DFT results

[GGA-PBEsol] NbTiMo2 (Fm-3m): density of states within about 0.2 eV of the Fermi energy = 1.073 states/eV per atom, Fermi-surface average of v_F = 5.159 10⁵ m/s
[SCAN] BaS3 (P-421m): CBM effective mass = 0.66 m_0
[BLYP] CsCl-type IrGa (Pm-3m, #221): computed electronic band gap = 0.00 eV
[GGA-PBEsol] VNb₃N₄ (P-6m2, #187), on the lattice of VW3N4 (remark: doubtful): phonon-induced electrical resistivity parallel to the basal plane at 300 K = 24.83 μΩ-cm, phonon resistivity ρ_ph parallel to c at T = 300 K = 35.86 μΩ-cm, electron-phonon coupling strength λ = 0.104, mean free path of electrons at 300 K = 22.45 nm
[GGA-PBEsol] rock-salt LaP (Fm-3m, #225), at 2 GPa (remark: without LO-TO splitting): highest phonon wavenumber at q = 0 (without LO–TO splitting) = 177 cm⁻¹
[GGA-PBEsol] Al₂PAs (P3m1, #156), +3.6% biaxial strain in the (0001) plane: polycrystalline shear wave velocity = 3.701 km s⁻¹, Debye temperature (elastic) = 430.6 K
[GGA-PBEsol] AlH₃ (R-3c, #167): bulk modulus B_0 = 37 GPa [observed: bulk modulus = 40 GPa (synchrotron powder XRD under pressure)]
[PET-OMAD-S (machine-learned potential)] ZrTi₂B₆ (R-3m, #166): arithmetic mean of the Voigt and Reuss shear moduli = 222.6 GPa, polycrystalline Young's modulus (Hill) = 504.8 GPa, Γ-point frequency of the computational cell's topmost phonon branch = 877.5 cm⁻¹, mixing energy relative to TiB₂ and ZrB₂ in the P6/mmm structure = 37.26 meV/atom, Voigt-Reuss-Hill Poisson ratio ν_VRH = 0.134, polycrystalline longitudinal elastic wave velocity v_l = 10.12 km s⁻¹